Relaxed structures from a DFT study of Sc on Hf's site in HfSiO4 (I41/amd)

They can include metastable forms and reference structures, such as a clean host or a free molecule. Learned potentials proposed many of the starting structures, and made any amorphous part.

A periodic cell (Hf15O64ScSi16, net moment 1 μB), relaxed in HSE06 with forces of up to 0.22 eV/Å left:
96
Lattice="6.5812 -6.5812 5.9708 6.5812 6.5812 5.9708 -6.5812 -6.5812 5.9708" pbc="T T T"
O -1.213 -1.655 2.652
O 1.213 -1.655 2.652
Si 0 -1.646 3.729
Hf 3.28 1.639 3.725
O 3.303 -2.861 4.146
O 3.296 -0.433 4.142
O 0 -2.87 4.795
O 0 -0.431 4.802
Hf 0.001 -4.941 5.246
Si 3.302 -1.645 5.227
O -4.502 -4.946 5.634
O -2.078 -4.937 5.64
O 2.078 -4.937 5.64
O 4.502 -4.946 5.635
O 2.095 1.646 5.631
O 4.542 1.607 5.679
O 2.071 -1.649 6.285
O 4.496 -1.637 6.314
Si -3.293 -4.94 6.714
Si 3.293 -4.94 6.714
Sc 6.581 -1.773 6.7
Hf 0.001 -1.635 6.71
Si 3.294 1.64 6.721
Hf 6.581 4.955 6.703
O 6.582 -6.171 7.142
O 0 -6.14 7.133
O 6.582 -3.769 7.115
O 0 -3.721 7.121
O 6.582 2.865 7.114
O 6.582 0.425 7.208
O -3.293 -6.15 7.793
O 3.293 -6.151 7.793
O -3.295 -3.732 7.794
O 3.296 -3.732 7.794
O 3.281 0.435 7.801
O 3.288 2.857 7.789
Hf -3.285 -8.232 8.211
Hf 3.286 -8.232 8.21
Si 6.582 -4.953 8.209
Si 0.001 -4.925 8.201
Hf 3.313 -1.647 8.196
Si 6.581 1.754 8.26
O -1.209 -8.217 8.618
O 1.21 -8.216 8.618
O -1.214 -1.637 8.612
O 1.215 -1.637 8.613
O 5.352 -1.641 8.654
O 7.811 -1.64 8.654
O -1.214 -4.914 9.275
O 1.215 -4.914 9.275
O 5.37 -4.943 9.288
O 7.793 -4.943 9.288
O 5.353 1.664 9.276
O 7.81 1.663 9.275
Si 0 -8.209 9.712
Hf 3.301 -4.942 9.694
Si 0 -1.631 9.686
Si 6.581 -1.637 9.697
Hf 3.265 1.642 9.703
Hf 9.898 1.641 9.704
O 3.28 -9.441 10.116
O 3.286 -7.014 10.113
O 3.274 -2.873 10.126
O 9.889 -2.874 10.126
O 3.288 -0.434 10.121
O 9.876 -0.433 10.121
O 0 -9.456 10.741
O 0 -6.977 10.754
O 6.582 -2.853 10.78
O 0 -2.85 10.759
O 0 -0.426 10.773
O 6.581 -0.42 10.78
Hf 0.001 -4.925 11.132
Hf 0 -11.5 11.193
Si 3.28 -8.226 11.198
Hf 6.582 -4.928 11.193
Si 3.29 -1.65 11.191
Si 9.873 -1.65 11.191
O 2.042 -4.973 11.649
O 4.488 -4.935 11.601
O 2.086 -8.218 12.285
O 4.511 -8.231 12.257
O 2.077 -1.649 12.27
O 4.503 -1.646 12.269
O 8.66 -1.646 12.268
O 11.086 -1.649 12.269
Si 3.288 -4.941 12.691
Hf 6.582 -1.647 12.686
O 6.582 -6.139 13.09
O 6.582 -3.722 13.099
O 3.301 -6.146 13.772
O 3.294 -3.724 13.76
Hf 3.269 -8.228 14.168
Si 6.582 -4.934 14.174
O 5.37 -4.941 15.248
O 7.793 -4.941 15.249

A periodic cell (Hf15O64ScSi16, charge +1), relaxed in DD-RSH-CAM with forces of up to 0.18 eV/Å left:
96
Lattice="6.5812 -6.5812 5.9708 6.5812 6.5812 5.9708 -6.5812 -6.5812 5.9708" pbc="T T T"
O -1.188 -1.676 2.653
O 1.217 -1.649 2.694
Si -0.008 -1.66 3.747
Hf 3.29 1.631 3.749
O 3.292 -2.839 4.147
O 3.276 -0.436 4.158
O -0.053 -2.849 4.845
O -0.06 -0.468 4.838
Hf -0.005 -4.95 5.22
Si 3.262 -1.643 5.229
O 2.075 -4.888 5.632
O 4.486 -4.922 5.634
O 4.508 1.627 5.641
O -4.496 -4.911 5.655
O -2.088 -4.911 5.651
O 2.095 1.637 5.652
O 2.046 -1.654 6.297
O 4.446 -1.61 6.312
Si -3.291 -4.908 6.732
Si 3.283 -4.908 6.705
Hf 0.03 -1.661 6.718
Si 3.305 1.636 6.723
Hf 6.617 4.944 6.743
Sc 6.393 -1.733 6.866
O 0.035 -6.153 7.132
O 6.586 -3.768 7.148
O 6.54 0.454 7.078
O 6.596 2.857 7.139
O 6.585 -6.168 7.161
O -0.039 -3.735 7.165
O -3.272 -6.122 7.805
O 3.281 -6.124 7.751
O -3.315 -3.709 7.824
O 3.296 -3.707 7.794
O 3.28 0.436 7.806
O 3.326 2.846 7.786
Hf 3.336 -8.22 8.143
Hf -3.278 -8.214 8.234
Si 0.013 -4.96 8.221
Si 6.591 -4.955 8.228
Hf 3.294 -1.628 8.239
Si 6.568 1.618 8.195
O 1.251 -8.369 8.554
O 1.217 -1.654 8.625
O 7.827 -1.662 8.6
O -1.178 -1.649 8.618
O -1.159 -8.144 8.699
O 5.366 -1.664 8.699
O -1.164 -5.03 9.338
O 7.791 -4.97 9.31
O 1.22 -4.922 9.293
O 5.386 -4.931 9.301
O 5.369 1.632 9.287
O 7.771 1.637 9.279
Si 0.093 -8.427 9.643
Hf 3.31 -4.886 9.679
Si 6.63 -1.659 9.7
Si 0.026 -1.642 9.706
Hf 3.281 1.65 9.706
Hf 9.864 1.668 9.704
O 3.356 -6.972 9.996
O 3.213 -9.401 10.092
O 3.297 -2.829 10.144
O 3.292 -0.425 10.146
O 9.907 -0.434 10.149
O 9.931 -2.851 10.153
O -0.083 -9.535 10.738
O 0.606 -7.198 10.773
O 6.632 -2.857 10.786
O 0.018 -2.85 10.783
O 0.021 -0.454 10.787
O 6.625 -0.452 10.774
Si 3.163 -8.133 11.048
Hf -0.012 -11.546 11.217
Hf 0.031 -4.856 11.239
Hf 6.581 -4.945 11.207
Si 3.313 -1.628 11.223
Si 9.913 -1.641 11.216
O 1.567 -7.804 11.636
O 4.499 -4.951 11.624
O 2.101 -4.918 11.617
O 4.076 -8.203 12.335
O 2.111 -1.636 12.303
O 4.523 -1.634 12.297
O 8.7 -1.643 12.259
O 11.117 -1.642 12.278
Si 3.298 -4.938 12.704
Hf 6.611 -1.656 12.661
O 6.578 -6.171 13.103
O 6.553 -3.749 13.113
O 3.242 -6.143 13.785
O 3.313 -3.724 13.776
Si 6.571 -4.966 14.182
Hf 3.335 -8.211 14.324
O 5.36 -4.99 15.244
O 7.782 -4.95 15.252

A periodic cell (Hf15O64ScSi16, charge -1), relaxed in DD-RSH-CAM with forces of up to 0.21 eV/Å left:
96
Lattice="6.5812 -6.5812 5.9708 6.5812 6.5812 5.9708 -6.5812 -6.5812 5.9708" pbc="T T T"
O -1.207 -1.647 2.66
O 1.208 -1.646 2.66
Si 0 -1.646 3.731
Hf 3.29 1.646 3.728
O 3.291 -2.85 4.148
O 3.291 -0.442 4.148
O 0 -2.854 4.802
O 0 -0.439 4.802
Hf 0 -4.94 5.22
Si 3.293 -1.646 5.231
O -4.489 -4.941 5.639
O -2.082 -4.936 5.645
O 2.084 -4.937 5.644
O 4.489 -4.942 5.638
O 2.084 1.644 5.643
O 4.49 1.649 5.637
O 2.07 -1.646 6.288
O 4.476 -1.646 6.313
Si -3.29 -4.938 6.717
Si 3.29 -4.938 6.717
Hf 0 -1.645 6.721
Sc 6.582 -1.646 6.717
Si 3.29 1.645 6.715
Hf 6.583 4.937 6.712
O 6.581 -6.158 7.146
O 0.001 -6.14 7.137
O 6.581 -3.752 7.12
O 0 -3.733 7.132
O 6.581 0.46 7.12
O 6.581 2.867 7.146
O -3.29 -6.145 7.788
O 3.291 -6.144 7.789
O -3.285 -3.738 7.794
O 3.286 -3.738 7.795
O 3.287 0.447 7.794
O 3.292 2.851 7.788
Hf -3.288 -8.228 8.213
Hf 3.287 -8.227 8.215
Si 0 -4.934 8.212
Si 6.582 -4.934 8.202
Hf 3.327 -1.646 8.195
Si 6.582 1.642 8.202
O -1.206 -8.227 8.611
O 1.206 -8.227 8.611
O -1.208 -1.647 8.627
O 1.208 -1.647 8.626
O 5.353 -1.646 8.678
O 7.809 -1.646 8.677
O -1.209 -4.929 9.279
O 1.21 -4.928 9.278
O 5.377 -4.936 9.285
O 7.785 -4.937 9.286
O 5.377 1.645 9.285
O 7.786 1.644 9.286
Si 0 -8.228 9.699
Hf 3.29 -4.935 9.703
Si 0.001 -1.646 9.702
Si 6.581 -1.646 9.704
Hf 3.288 1.642 9.704
Hf 9.874 1.643 9.699
O 3.291 -9.432 10.118
O 3.291 -7.023 10.118
O 3.282 -2.856 10.125
O 9.881 -2.856 10.125
O 3.283 -0.436 10.125
O 9.881 -0.437 10.125
O -0.001 -9.456 10.726
O 0 -7 10.727
O -0.001 -2.854 10.777
O 6.582 -2.852 10.792
O -0.001 -0.439 10.777
O 6.582 -0.441 10.792
Hf 0.001 -11.483 11.21
Si 3.289 -8.228 11.201
Hf 0.003 -4.974 11.21
Hf 6.581 -4.934 11.19
Si 3.288 -1.646 11.19
Si 9.875 -1.646 11.191
O 2.093 -4.932 11.61
O 4.498 -4.938 11.616
O 2.106 -8.228 12.282
O 4.513 -8.228 12.257
O 2.088 -1.646 12.271
O 4.493 -1.646 12.266
O 8.671 -1.646 12.267
O 11.075 -1.647 12.272
Si 3.292 -4.936 12.688
Hf 6.581 -1.648 12.687
O 6.582 -6.14 13.102
O 6.582 -3.735 13.108
O 3.295 -6.136 13.765
O 3.29 -3.729 13.759
Hf 3.254 -8.228 14.163
Si 6.581 -4.94 14.184
O 5.372 -4.946 15.25
O 7.791 -4.945 15.249

A periodic cell (Hf15O64ScSi16, net moment 1 μB), relaxed in DD-RSH-CAM with forces of up to 0.20 eV/Å left:
96
Lattice="6.5812 -6.5812 5.9708 6.5812 6.5812 5.9708 -6.5812 -6.5812 5.9708" pbc="T T T"
O -1.204 -1.656 2.654
O 1.205 -1.656 2.654
Si 0 -1.642 3.729
Hf 3.281 1.639 3.718
O 3.301 -2.852 4.144
O 3.293 -0.441 4.144
O 0 -2.858 4.793
O 0 -0.438 4.803
Si 3.299 -1.646 5.226
Hf 0 -4.94 5.26
O -4.497 -4.946 5.636
O -2.085 -4.938 5.644
O 2.086 -4.938 5.643
O 4.497 -4.946 5.636
O 2.107 1.646 5.632
O 4.536 1.611 5.675
O 2.077 -1.647 6.284
O 4.484 -1.643 6.311
Si -3.294 -4.94 6.714
Si 3.294 -4.94 6.713
Sc 6.582 -1.793 6.7
Hf 0 -1.638 6.713
Si 3.301 1.641 6.719
Hf 6.582 4.96 6.699
O 6.582 -6.172 7.145
O 0.001 -6.132 7.135
O 6.582 -3.79 7.119
O 0.001 -3.729 7.123
O 6.582 2.862 7.113
O 6.582 0.434 7.229
O -3.295 -6.144 7.789
O 3.296 -6.144 7.789
O -3.298 -3.741 7.792
O 3.298 -3.741 7.792
O 3.295 0.445 7.8
O 3.292 2.85 7.787
Hf -3.283 -8.229 8.21
Hf 3.283 -8.228 8.21
Si 6.582 -4.964 8.212
Si 0 -4.924 8.199
Hf 3.315 -1.652 8.195
Si 6.582 1.787 8.276
O -1.202 -8.217 8.62
O 1.203 -8.217 8.62
O -1.206 -1.634 8.614
O 1.207 -1.634 8.614
O 5.356 -1.651 8.66
O 7.808 -1.651 8.66
O -1.207 -4.913 9.271
O 1.207 -4.913 9.271
O 5.378 -4.947 9.289
O 7.785 -4.947 9.289
O 5.364 1.68 9.282
O 7.799 1.679 9.283
Si 0 -8.207 9.711
Hf 3.301 -4.942 9.689
Si 0 -1.631 9.684
Si 6.582 -1.64 9.696
Hf 3.264 1.643 9.709
Hf 9.899 1.643 9.708
O 3.282 -9.433 10.115
O 3.289 -7.022 10.115
O 3.275 -2.866 10.129
O 9.888 -2.866 10.129
O 3.289 -0.441 10.121
O 9.875 -0.441 10.121
O 0 -9.452 10.736
O 0 -6.98 10.748
O 0 -2.843 10.755
O 6.582 -2.846 10.783
O 0 -0.433 10.768
O 6.582 -0.428 10.777
Hf 0.001 -4.923 11.111
Hf 0 -11.506 11.191
Si 3.283 -8.228 11.197
Hf 6.581 -4.928 11.195
Si 3.289 -1.65 11.19
Si 9.875 -1.65 11.19
O 2.046 -4.97 11.646
O 4.475 -4.935 11.603
O 2.098 -8.224 12.281
O 4.505 -8.228 12.255
O 2.084 -1.648 12.267
O 4.495 -1.647 12.266
O 8.669 -1.647 12.266
O 11.079 -1.649 12.267
Si 3.281 -4.94 12.69
Hf 6.581 -1.644 12.688
O 6.582 -6.13 13.09
O 6.582 -3.729 13.099
O 3.287 -6.137 13.771
O 3.29 -3.731 13.758
Hf 3.267 -8.233 14.165
Si 6.582 -4.933 14.172
O 5.378 -4.942 15.245
O 7.785 -4.942 15.245
